crystal	symmetry	system	theory	result	lab value
In3Ga2As5	I-4m2	-	r²SCAN	computed minimum direct band gap 0.223 eV	-
Pt3Zr	I4/mmm, no. 139	-	SevenNet-0 (machine-learned potential)	cell volume per atom 17 Å^3/atom	Pt3Zr (Pm-3m): volume = 15.88 Å³/atom (diffraction)
neptunium tribromide	P63/m, no. 176	+0.8% (0001) biaxial strain	HSE06	net magnetic moment μ 1.0 μB/atom	-
Co4FeGa2Mn	R-3m, no. 166	ordered R-3m structure with 100% unlike-atom pairs	PBEsol	computed Eg 0.0 eV	-